At the HSE level, Ti5Ge (No. 65) (remark: without LO-TO splitting) shows a highest Γ-point phonon frequency of 304 1/cm.
At the GGA-PBEsol level, Zr2N2Se (No. 164) shows a V/N of 15 A^3/atom.
At the GGA-PBEsol level, Ga4Al4NAs7 (No. 160) shows a heat of formation of -0.3 eV/atom.
According to GGA-PBEsol, BaZrO3 (Imma) (remark: without LO-TO splitting) has a highest Γ-point phonon frequency of 790 1/cm. In experiments on BaZrO3 (cubic perovskite, Pm-3m), the highest zone-centre phonon is 516 cm⁻¹ (single crystal, infrared reflectivity with Kramers-Kronig analysis).
At the r²SCAN level, CaZn3S4 (Amm2) shows a lowest zone-center optical phonon frequency (negative if imaginary) of 48.06 1/cm, a direction-averaged optical dielectric constant of 5.033 and a zero-frequency electronic refractive index (directional average) of 2.244.
According to BLYP, K4SeSO6 (No. 156) has a direction-averaged optical dielectric constant of 2.519, a zero-frequency electronic refractive index (directional average) of 1.587 and an optical anisotropy Δn (ne − no) of -0.046.
At the HSE level, pyrite-type platinum diantimonide (biaxial ε∥ = -1.5%, (001) plane) shows a strain energy Es of 9.556 meV/atom and a mean in-plane stress (negative in compression) of -4.666 GPa.
At the AK13 level, SnHfSiGeO7 (No. 1) (under uniaxial strain of -2.4% in the [001] direction) shows a direction-averaged optical dielectric constant of 3.712 and a zero-frequency electronic refractive index (directional average) of 1.927.
According to r²SCAN, Cs3KAg2Sb2 (No. 6) (remark: doubtful) has a CBM effective mass of 0.45 mₑ.
At the AM05 level, BeMgCd2Te4 (No. 8) shows a V/N of 31 A^3/atom.
At the MS0 level, Mg6TiO8 (Fm-3m) shows a calculated Eg of 4.3 eV.
According to optB86b-vdW+U, VSnO4 (No. 109) (remark: doubtful: it includes the strain energy of another functional's geometry) has a mixing enthalpy with respect to P42/mnm SnO2 and P42/mnm VO2 of -49.83 meV/atom.
At the BEEF-vdW level, Sr2CrNbO6 (No. 12) (under uniaxial strain of +2% in the [010] direction) (remark: not the ground state) shows a net magnetic moment μ of 0.3 μB/atom.
At the rVV10 level, indium phosphide (No. 129) shows a lowest zone-center optical phonon frequency (negative if imaginary) of 63.60 1/cm.
At the HSE level, zinc blende boron phosphide (under uniaxial strain of -1.6% in the [001] direction) shows a calculated lowest direct band-gap energy E_dir of 4.168 eV, a strain energy Es of 3.138 meV/atom and a σ_uniaxial (tensile > 0) of -5.403 GPa. In the lab, BP (F-43m) shows a smallest direct gap of 4.25 eV (film, photo- and electroreflectance).
According to GGA-PBEsol, SrPtSe6 (No. 2) has a V/N of 30 A^3/atom.